PET-MAD-S 1.6 (machine-learned potential) gives the (010) surface of PtNiSi2 (space group Pmc21) (17.3 Å film) a surface energy σ of 2.4 J m-2.
LDA predicts that the (100) surface of PbGeSSe (space group Pmn21) (8.1 Å film) (remark: doubtful: it includes the strain energy of another functional's geometry) has a surface energy σ of 0.4 J m-2.
optB88-vdW gives the (010) face of ordered GeS0.5Te0.5 (space group Cm) (4.0 Å film) a calculated band gap Eg of 1.0 eV.
HSE06@PBE predicts that a neutral Mg-on-Zn antisite in MgCd2ZnSe4 (space group I-4) (32-atom cell) has a calculated largest Eg near the Fermi energy of 2.084 eV and a calculated energy separation between the highest filled and lowest empty states of 2.084 eV.
PBE predicts that the (101) face of Cu2GeSe4 (space group I-42m) (9.5 Å film) (remark: doubtful: it includes the strain energy of another functional's geometry) has a surface energy σ of 0.3 J m-2.
PBE gives rock salt NaCl an a-axis length of 5.684 Å, a ρ_calc of 2.114 g/cm3, an avg. NN distance rNN of 2.842 Å and an average distance d_avg from Cl to the 6 nearest atoms of 2.842 Å. Experimentally, it has a = 5.64 Å (298 K) and a density of 2.16 g/cm³ (face-centred cubic).
MACE-MPA-0 (machine-learned potential) predicts that the (11-20) face of lithium silver hydride LiAgH3 (space group R3c) (10.0 Å film) has a surface energy σ of 0.3 J m-2.
MS2 predicts that a 2D sheet of 3R-MoSe2 (1 layer) has an electron affinity χ of 4.0 eV.
Stillinger-Weber (force field) predicts that Zn5S2Se2Te (space group I-4m2) has a bulk elastic modulus of 84 GPa.
RPBE predicts that the (0001) face of copper hafnium phosphide Cu2HfP2 (space group P-3m1) (6.1 Å film) has a DOS near EF (about ±0.2 eV) of 0.187 states/eV per atom.
r2SCAN+rVV10 predicts that Sn_Nb in niobium vanadium oxide NbVO5 (space group Cm) (1 in 4) (remark: doubtful) has a net spin magnetic moment per cell of 0.336 μ_B and a maximum local spin moment of 0.061 μ_B.
r2SCAN gives Sn_P (site 4 of 7) in gallium aluminum phosphide Ga3Al4P7 (space group R3m) (3.57% Sn) an a-axis length of 3.877 Å, a c lattice constant of 66.80 Å, an average distance from the impurity site to the 4 nearest atoms of 2.565 Å and a lattice volume change on a per-atom basis of 1.327 %.